DFT results

[GGA-PBEsol] cubic trivanadium silicide, -1% uniaxial strain parallel to [110]: average volume per atom = 13 A^3/atom [expt.: unstrained V3Si (Pm-3n): volume 13.30 Å³/atom (diffraction)]